Task: estimate the HSE06 result for Ba4Sr4Ca5 (I4/m, no. 87).
Answer: density of states within about 0.4 eV of the Fermi level 1.128 states/eV per atom

Task: estimate the HSEsol result for a neutral W vacancy (next to 2 Mo and 6 W) in W8Mo (I4/mmm) (27-atom cell).
Answer: density of states within about 0.4 eV of the Fermi level 0.427 states/eV per atom

Task: estimate the r2SCAN result for ordered W0.5Mo1.5N (P-4m2, no. 115).
Answer: density of states within about 0.4 eV of the Fermi level 0.583 states/eV per atom

Q: What does r2SCAN give for In replacing Pd (next to 4 Cu, 7 Pd and 3 Ti) in TiPd7Cu4 (P-3m1, no. 164) (3.57% In doping)?
A: The density of states within about 0.4 eV of the Fermi level is 0.554 states/eV per atom.

Task: estimate the BEEF-vdW result for Pd3Ag13 (Amm2, no. 38).
Answer: density of states within about 0.4 eV of the Fermi level 0.257 states/eV per atom

Task: estimate the HSE06 result for Mn replacing Cu (site 3 of 6) in Pt2NiCu5 (P-4m2, no. 115) (10% Mn doping).
Answer: density of states within about 0.4 eV of the Fermi level 0.245 states/eV per atom, spin polarisation near the Fermi level -12.18 %, net spin moment of the cell 6.905 μB and largest spin moment on one atom 4.374 μB

Q: What does WC give for Ni6In2N (Fm-3m)?
A: The density of states within about 0.4 eV of the Fermi level is 0.631 states/eV per atom.

Task: estimate the r2SCAN result for Ag replacing Cu in Hf2CuAs4 (P-4m2, no. 115) (substituted fraction x = 1/4).
Answer: density of states within about 0.4 eV of the Fermi level 0.199 states/eV per atom

Task: estimate the HSE06 result for CaPd4In2Sn (R-3m, no. 166).
Answer: density of states within about 0.4 eV of the Fermi level 0.272 states/eV per atom

Q: What does r²SCAN+rVV10 give for FeCo2Pt5Ni2 (P4/mmm)?
A: The density of states within about 0.4 eV of the Fermi level is 0.869 states/eV per atom, the spin polarisation near the Fermi level is -60.38 % and the largest spin moment on one atom is 3.267 μB.

Task: estimate the OFR2 result for L12 Fe3Ga.
Answer: density of states within about 0.4 eV of the Fermi level 0.552 states/eV per atom, spin polarisation near the Fermi level -24.05 % and largest spin moment on one atom 2.395 μB
When Fe3Ga (Fm-3m) is measured, the ordered moment is 2.5 μB (for Fe).

Q: What does LDA give for neutral antisite Sn on the Si sublattice (site 5 of 6) in SnSi3C2Ge2 (Pm, no. 6) (32-site supercell)?
A: The density of states within about 0.4 eV of the Fermi level is 0.086 states/eV per atom.

Q: What does SCAN give for Au replacing Cu (6-fold site) in Ni4Cu3In3 (P-3m1, no. 164) (substituted fraction x = 1/9)?
A: The density of states within about 0.4 eV of the Fermi level is 0.557 states/eV per atom.

Q: What does HISS give for VW3Ir4 (Imm2, no. 44)?
A: The density of states within about 0.4 eV of the Fermi level is 0.408 states/eV per atom.

Q: What does r2SCAN give for CrIr5RhPd (P4/mmm)?
A: The density of states within about 0.4 eV of the Fermi level is 0.937 states/eV per atom, the spin polarisation near the Fermi level is 16.84 %, the largest spin moment on one atom is 2.392 μB and the energy of mixing from CrRh6Pd and CrIr6Pd in the P4/mmm structure is 11.26 meV/atom.

Task: estimate the PBEsol result for Zr replacing Y in YCu4 (Fmmm, no. 69) (substituted fraction x = 1/6).
Answer: density of states within about 0.4 eV of the Fermi level 0.465 states/eV per atom